Formula	Space group	System	Theory	Onset of strong absorption (10 per μm) [eV]	Reflectance at 589 nm [%]	Refractive index at 589 nm	Extinction coefficient at 589 nm	Refractive index at 193 nm	Extinction coefficient at 193 nm	experiment
Rb2KNb3O9	P3m1	-	r2SCAN	3.828	16.31	2.355	0.000	1.011	0.705	-
alpha-CO	P213	-3.6% uniaxial strain along [001], other dimensions held	rev-vdW-DF2	5.734	3.532	1.463	0.000	1.620	0.322	CO (P213): refractive index 1.3 (film, at 632.8 nm, 20 K, laser interferometry)
CaH2	P42/mnm, no. 136	-	r2SCAN	4.315	9.014	1.858	0.000	1.827	0.493	-
alpha-SnSe	-	-	r²SCAN+rVV10	1.563	47.64	4.826	1.710	0.972	2.259	refractive index 3.8 (at 589 nm)